Calculated properties

rhombohedral GeBi₂Te₄ [R3m] was studied in DFT-LDA, where its theoretical width of the largest electronic gap close to E_F equals 0.292 eV and its theoretical energy gap between occupied and unoccupied states equals 0.292 eV. Experiment gives GeBi2Te4 (alloy, R-3m) a band gap of 0.18 eV (10 K, photon-energy-dependent ARPES).
orthorhombic Mo₂S₃Se [Pmm2] was studied in PBE+D3(BJ), where its theoretical width of the largest electronic gap close to E_F equals 0.751 eV and its theoretical energy gap between occupied and unoccupied states equals 0.751 eV. In the lab, Mo2S3Se (alloy, P63/mmc) shows an optical gap of 1.79 eV (1 layer, photoluminescence).